Simulation summary

r²SCAN predicts that OsPZr (space group #62) has a DOS at E_F with SOC of 0.54 per eV per atom and an atomisation energy per atom including spin-orbit effects of 6.60 eV per atom. r²SCAN+rVV10 predicts that LiPaPdTe3 (space group #11) has an energy separation between the two highest valence bands of 0.07 eV. r²SCAN+rVV10 predicts that Ba6Po5Se (space group #12) has an energy above the hull (EAH) of 16 meV atom⁻¹, an E_coh of 4.29 eV per atom, a density ρ of 6.13 g cm⁻³ and a formation energy with SOC of -1.855 eV per atom. r²SCAN+rVV10 gives Fr3Cu3Ta2S8 (space group C2) a Cu 3d orbital occupancy per atom of 9.7, a copper 3d band centre (filled states only, valence band top at zero) of -1.86 eV, a Ta 5d orbital occupancy per atom of 3.8, a S 3p orbital occupancy per atom of 4.8 and a sulfur 3p band centre (filled states only, valence band top at zero) of -2.77 eV. r²SCAN gives Ga2La3Pt4 (space group #12) a lanthanum 5d density of states at the Fermi energy per eV per lanthanum atom of 0.78, a lanthanum 4f density of states at the Fermi energy per eV per lanthanum atom of 0.084, a platinum 5d density of states at the Fermi energy per eV per platinum atom of 0.20, a gallium 4s density of states at the Fermi energy per eV per gallium atom of 0.060 and a gallium 4p density of states at the Fermi energy per eV per gallium atom of 0.49. r²SCAN gives FePd12Y3 (space group #123) a ΔE_f of -0.7 eV per atom. r²SCAN+rVV10 gives Cl6HgPbTl2 (space group #146) a m_e* (∥ ab) of 0.44 m_0 and an effective mass of electrons along the crystallographic c axis of 0.54 m_0. r²SCAN+U+rVV10 gives Br6MnScTl (space group #163) an energy above the hull (EAH) of 34 meV atom⁻¹, a density ρ of 4.48 g cm⁻³ and a formation energy with SOC of -1.456 eV per atom. r²SCAN gives Ce2Ru2Sn (space group #65) a shortest Ce–Ru bond length of 2.71 angstrom and a shortest Ru–Sn bond length of 2.71 angstrom. r²SCAN+U gives Mo3O16P4 (space group #14) a m_e* (DOS) of 13 m_0, a N_c at 300 K of 1.2e+21 cm⁻³, a gap to the next-higher conduction band in the same spin channel of 0.00 eV, a spin splitting between the conduction band edges of 1.13 eV, an effective mass of a hole (m*_h) of 7.2 m_0 and a hole density-of-states effective mass of 3.3 m_0. r²SCAN+rVV10 predicts that Br4GaIn2Tl (space group #10) has an energy above the hull (EAH) of 111 meV atom⁻¹, an E_coh of 2.75 eV per atom, a density ρ of 5.02 g cm⁻³ and a formation energy with SOC of -0.646 eV per atom. r²SCAN gives LaMg2Sr (space group #123) a mean Bader charge on strontium atoms of 1.13 e, a mean Bader charge on lanthanum atoms of 0.66 e and a mean Bader charge on magnesium atoms of -0.89 e. r²SCAN predicts that F6GeSr (space group #225) has a band-gap shift per unit pressure of 88.1 meV/GPa, a calculated derivative of the band gap with respect to ln V of -4.87 eV, a calculated V(∂E_g^dir/∂V) of -4.87 eV and a bulk modulus of 55.3 GPa. r²SCAN gives BaHfWN4 (space group P21/m) a bulk elastic modulus of 78 GPa. r²SCAN predicts that BiIn8Mg2 (space group #123) has a Bi 6p orbital occupancy per atom of 3.0 and an occupied Bi 6p band center relative to the Fermi level of -2.78 eV. r²SCAN+U predicts that Ac4FeNi3O12 (space group #2) has a Ni 3d orbital occupancy per atom of 8.0, an occupied Ni 3d band center relative to the Fermi level of -3.81 eV, a Fe 3d orbital occupancy per atom of 5.6, an occupied Fe 3d band center relative to the Fermi level of -6.39 eV, an Ac 6d orbital occupancy per atom of 1.0 and an occupied Ac 6d band center relative to the Fermi level of -3.35 eV. r²SCAN+rVV10 gives Au4Bi3Sb (space group Pm-3m) a DOS at E_F with SOC of 0.48 per eV per atom. r²SCAN gives Ca2In6Rh (space group #164) (remark: metallic, and in good metals electrons carry most of the heat) a B/G of 3.51, a P-wave velocity V_P of 3.47 km/s, a v_t of 1.58 km/s, a v_m of 1.78 km/s, a Debye temperature (Θ_D) of 182 K and a minimum lattice thermal conductivity of 0.44 W/(m K). r²SCAN predicts that Sr3B2S6 (space group C2/c) has an effective mass of electrons of 1.80 m_0. Experimentally, ScNbO4 (P2/c) has an optical gap of 4.8 eV (from a fit with excitons, not a Tauc plot, at room temperature, by diffuse reflectance, on a powder). Experimentally, ScNbO4 (monoclinic wolframite-type, P2/c) has a band gap of 4.8 eV (powder, UV-vis diffuse reflectance). HSE gives ScNbO4 (space group Cmmm) a calculated smallest direct gap of 3.73 eV and a calculated SOC-corrected band gap of 3.63 eV. r²SCAN predicts that BaCaCuO3 (space group #12) has a magnetization M of 0.0 Bohr magnetons per atom. r²SCAN gives FeIn2Ir2NiTi2 (space group #115) a magnetization M of 0.0 Bohr magnetons per atom. r²SCAN predicts that Ba4LaNb3O15Ti (space group #156) has a calculated smallest direct gap of 3.08 eV. r²SCAN gives In2Pd4SrY (space group #187) (remark: metallic, and in good metals electrons carry most of the heat) a B/G of 2.41, a P-wave velocity V_P of 3.74 km/s, a v_t of 1.94 km/s, a v_m of 2.17 km/s, a Debye temperature (Θ_D) of 231 K and a minimum lattice thermal conductivity of 0.54 W/(m K).